Calculated properties

DFT-HSE06 predicts that Nb2MoZn in P4/mmm, tetragonal (uniaxially strained by -2.25% along [110]) has a calculated band-gap energy of 0.0 eV.
HSEsol gives Ta2Ti2GeSi in P4mm, tetragonal (cell parameters taken from Ta2V2GeSi) a calculated band-gap energy of 0.0 eV.
HSE03 gives Rh2Ni3 in Immm, orthorhombic (remark: doubtful: the cell isn't fully relaxed) a calculated band-gap energy of 0.0 eV.
When unstrained NbS2 (P63/mmc) is measured, the band gap is 0 eV (a metal, no gap). GFN1-xTB (tight binding) gives NbS2 in R-3m (-0.5% biaxial strain in the (0001) plane) a calculated band-gap energy of 0.0 eV.